DFT results

tetragonal ordered Cs₀.₅Rb₀.₅HBr₂ in I422, on the lattice of CsRbH2Cl4 | vdW-DF3-opt2 | calculated smallest direct gap: 4.556 eV
hexagonal NaLuO₂ in P6₃/mmc, +1% uniaxial strain along [1-100] | HLE17 | calculated smallest direct gap: 5.527 eV
trigonal Pb₅HgSe₃Te₃ in P3m1 | PBEsol0 | calculated smallest direct gap: 1.542 eV
tetragonal LuAgF₄ in P4/mmm | HSE | calculated smallest direct gap: 4.657 eV | median energy of the optical transitions: 14.49 eV
orthorhombic InS in Pnnm, +1% biaxial strain in the (001) plane, other dimensions held | B1WC | calculated smallest direct gap: 2.569 eV; vs measured: unstrained InS (orthorhombic, Pnnm): smallest direct gap 2.58 eV (single crystal, 10 K, optical absorption)
rhombohedral ordered Ga₀.₅Al₀.₅Sb in R3m | HSE | calculated smallest direct gap: 0.964 eV
monoclinic Cs₂CaCd₂S₄ in C2/m, -1.2% uniaxial strain along [100] | HSE | calculated smallest direct gap: 2.993 eV
tetragonal Hf₃SnO₈ in I-42m, +3.6% biaxial strain in the (001) plane, other dimensions held | GGA-PBEsol | calculated smallest direct gap: 3.136 eV
rhombohedral ordered Mg₀.₅Hg₀.₅O in R-3m, +2% uniaxial strain along [1-100] | TASK | calculated smallest direct gap: 3.434 eV
cubic TaRuAs in F-43m, +3% biaxial strain in the (111) plane | GGA-PBEsol | calculated smallest direct gap: 0.588 eV
rhombohedral LaHI₂ in R3m | PBEsol+D3 | calculated smallest direct gap: 2.862 eV
half-Heusler ZrPtSn | HSE | calculated smallest direct gap: 2.181 eV
Sr2SCl2 in R-3m, on the lattice of Sr2SBr2 | r2SCAN+rVV10 | calculated smallest direct gap: 4.609 eV
HgMg3Se3Te in P3m1, -2.4% biaxial strain in the (11-20) plane | GGA-PBEsol | calculated smallest direct gap: 0.471 eV
orthorhombic Ga₅AlSb₆ in C222 | DFT-LDA (remark: doubtful: the gap is so narrow that the bands may be crossed or inverted) | calculated smallest direct gap: 0.038 eV
alpha-Si₃N₄, +6.75% shear strain between [0001] and [11-20] | evGW@r2SCAN | calculated smallest direct gap: 6.710 eV; vs measured: unstrained Si3N4 (P31c): optical gap 5.6 eV (powder, diffuse reflectance edge)
orthorhombic ZnLiVO₄ in Cmcm, at 5 GPa | HSE | calculated smallest direct gap: 4.634 eV
trigonal ordered Mg₀.₁₂₅Cd₀.₈₇₅S₀.₁₂₅Se₀.₈₇₅ in P3m1, -1.5% biaxial strain in the (0001) plane | DD-PBE0 | calculated smallest direct gap: 1.766 eV
tetragonal ordered In₀.₈Ga₀.₂P in I-4, -4.5% uniaxial strain along [100] | r²SCAN | calculated smallest direct gap: 1.097 eV; vs measured: unstrained In0.8Ga0.2P (alloy, F-43m): band gap 1.54 eV (single crystal, 300 K, direct, absorption)
cubic Hf₃N₄ in I-43d | HSE | calculated smallest direct gap: 1.953 eV; vs measured: band gap 2.05 eV (soft X-ray absorption and emission spectroscopy)
tetragonal ordered BeSe₀.₂₅Te₀.₇₅ in P-4m2, at 4 GPa | HSE | calculated smallest direct gap: 2.453 eV
rhombohedral MgGa₂HfO₆ in R3, -2.4% uniaxial strain along [11-20] | r2SCANh+SOC | calculated smallest direct gap: 5.295 eV
ScInN2 in R3m, +1.5% uniaxial strain along [0001] | HSE | calculated smallest direct gap: 2.241 eV
rhombohedral ordered Sc₀.₅Ga₀.₅N in R-3m, at 7.5 GPa | DFT-LDA | calculated smallest direct gap: 2.781 eV